Calculated properties

Sr₃Ni₂Ga₃ (C2/m), (001) facet | r²SCAN (remark: on the Sr side of (001), O next to Sr, H to Ni) | energy of dissociatively adsorbed H₂O with adjacent fragments, using the r²SCAN functional -2.59 eV
SrCuSF (P4/nmm) | r2SCAN+rVV10 | cell volume per atom 16.5 Å³/atom [observed: volume 16.94 Å³/atom (diffraction)]
ZrMnGe (Pnma), (210) facet | r²SCAN (remark: on (210), next to Zr) | energy barrier for H₂O dissociation from the molecularly adsorbed state (r²SCAN) 0.76 eV | r2SCAN transition-state energy for H₂O dissociation -0.233 eV
CsNaSe (P4/nmm) | HSE06 | calculated smallest direct band-gap energy Eg,dir 3.22 eV
Cu₂HgGeSe₃S (Cm) | r2SCAN+rVV10 | cell volume per atom 22.0 Å³/atom
KVMoO6 (Pnma), (101) surface | r²SCAN | E_vac − E_VBM 6.78 eV
YMnSn2 (Pbam) | r²SCAN | formation energy E_f of the most favorable swap defect between two different elements 1.46 eV
Fe₇Ga (P4/mmm), (112) facet | r²SCAN | vacuum work function 4.75 eV
copper germanium selenide (Cc) | r²SCAN | cell volume per atom 21.6 Å³/atom [observed: volume 21.48 Å³/atom (293 K, diffraction)]
ThW2Si2C (P4/mmm), (001) surface | r²SCAN | surface energy σ 1.71 J m-2
Sc₆FeTe₂ (P-62m) | r²SCAN | cell volume per atom 22.0 Å³/atom
Ni3ZnGa3 (Ia-3d) | r²SCAN | cell volume per atom 13.0 Å³/atom [observed: volume 13.33 Å³/atom (diffraction)]
YNbN₂ (R-3m) | HSE06 | calculated energy gap 0.00 eV
NaInSn2 (P212121), temperature: 300 | Boltzmann equation in r2SCAN | average lattice thermal conductivity at 300 K from the Boltzmann transport equation with r2SCAN 0.85 W/m·K | r2SCAN BTE phonon thermal conductivity κph in the direction of poorest heat conduction at 300 K 0.74 W/m·K | ratio of maximum to minimum directional lattice thermal conductivity at 300 K from the Boltzmann transport equation with the r2SCAN functional 1.42 | mean phonon Γ/ω at 300 K (r2SCAN BTE) 4.18 % | fraction of the phonon thermal conductivity carried by interband tunneling at 300 K (r2SCAN BTE) 15.58 %
inverse trirutile Cr2WO6 (P42/mnm) | HSE06 | calculated smallest direct band-gap energy Eg,dir 3.05 eV | calculated band gap in the presence of spin-orbit coupling 2.79 eV
ordered In₀.₅GaAl₀.₅O₃ (C2/c) | r²SCAN | ΔEf -2.30 eV/atom
Rb₃Sn₄ (I-43m) | r²SCAN | crystallographic density Dx 3.43 g/cm3 | signed distance to the hull of all other phases (positive above) 243 meV/atom | cohesive energy (E_coh) 2.27 eV/atom | total DOS at the Fermi energy 0.45 per eV per atom
NiZn₄ (I4/m), (121) facet, slab: large | RPBE (remark: relaxed again to a volume 9% larger than its try's) | DFT-RPBE adsorption energy E_ads of Cl -0.59 eV | ΔE_OH* (RPBE) 0.15 eV | RPBE adsorption energy of Cl relative to that of OH -0.748 eV
Mg₄Hg₁₁CoS₁₆ (I-42m) | r2SCAN+rVV10 | net magnetization 0.00 μ_B/atom
Li₂SrSnTe₄ (I-42m) | HSE06+D3 | ΔEf -1.00 eV/atom
CoIr₄ (R-3m) | r²SCAN | shear modulus of elasticity 204 GPa | Young's modulus of elasticity 508 GPa
tetragonal calcium titanium trioxide (I4/mcm) | r²SCAN | crystallographic density Dx 4.04 g/cm3 | signed distance to the hull of all other phases (positive above) 19 meV/atom | cohesive energy (E_coh) 6.48 eV/atom [observed: CaTiO3 (orthorhombic, Pnma): density 4.1 g/cm³]
TaNb₂Au (Cmmm), (001) facet | r²SCAN | Ead (intact H₂O, r2SCAN) -0.37 eV
SrPdCu (Pnma), (101) facet, slab: large | r²SCAN | H adsorption energy (r2SCAN) -0.45 eV | S adsorption energy (r2SCAN) -2.275 eV | hydrogen adsorption energy minus sulfur adsorption energy with the r2SCAN meta-GGA functional 1.83 eV
RhAsPo (P2₁3) | r²SCAN | net magnetization 0.00 μ_B/atom
YInTe₂ (R-3m), (0001) facet | r²SCAN (remark: may be polar) | surface energy σ 0.47 J m-2
Ti₄Mo₂Si₅ (Ibam), (141) facet | r²SCAN | surface energy σ 2.32 J m-2
ordered CuGaSe₁.₅S₀.₅ (C2) | r²SCAN | net magnetization 0.00 μ_B/atom
ScHfSn (P4/nmm) | r²SCAN | B0 88 GPa
ordered Hf₀.₇₅Ti₀.₂₅O₂ (I-42m) | r²SCAN | E_f(V_O) at the surface 6.02 eV
Ni₂HfGa (Fm-3m), (110) facet | r²SCAN (remark: on (110), with the saddle 0.57 eV below the gas) | r2SCAN activation energy for NH₃ dissociation from the gas phase 0.00 eV
LaSi (Cmcm) | r²SCAN | shear modulus of elasticity 45 GPa | Young's modulus of elasticity 112 GPa